Computed values

Formula; Symmetry; System; Theory; Atomic volume [Å³ per atom]; expt.
TiSnS2Se2; Cm, no. 8; ε_[010] = -0.8%, uniaxial; rVV10; 23.8; -
HfV4C5; R-3m, no. 166; -; DFT (PBEsol); 9.4; -
TaPCl; Cm, no. 8; (001) in-plane biaxial strain of -1%; r2SCAN+D3(BJ); 18.7; -
KPbGeO3F; P-6m2, no. 187; -; DFT (r2SCAN); 19.4; -
Sr2HgSn; Pm-3m, no. 221; -; DFT (r2SCAN); 32.4; -
Sn6S2PoTe3; C2/m, no. 12; ε_[010] = +0.75%, uniaxial; PET-MAD-S 1.6 (machine-learned potential); 30.8; -
NbMo3SSe7; P3m1, no. 156; (0001) in-plane biaxial strain of +0.8%; r2SCAN+rVV10; 20.9; -
U3Si2Ge2; I4/mmm, no. 139; -; DFT (PBEsol); 18.8; -
KTlI2; R-3m; at 6 GPa; DFT (r2SCAN); 34.9; -
Ag2HgSnSTe3; Cm, no. 8; (010) in-plane biaxial strain of +1.6%; PET-OMat-S (machine-learned potential); 32.9; -
zinc diphosphide (ZnP2); Pna21, no. 33; at 5 GPa; hybrid DFT (HSE06); 18.8; ZnP2 (P41212) at ambient pressure: volume = 19.99 Å³/atom (diffraction)
NiPtF6; P312, no. 149; -; DFT (PBEsol); 11.4; NiPtF6 (R-3): volume = 12.00 Å³/atom (diffraction)
Na2CuCl3; I4/mmm; -; DFT (r2SCAN); 19.8; -
TaCoNi; Cmcm, no. 63; -; SCAN+rVV10; 12.5; -
Cs2NaCoC6N6; Fm-3m, no. 225; (001) in-plane biaxial strain of +1.2%; DFT (PBEsol); 20.4; -
IrCo8; I4/mmm, no. 139; at 16 GPa; DFT (PBEsol); 10.2; -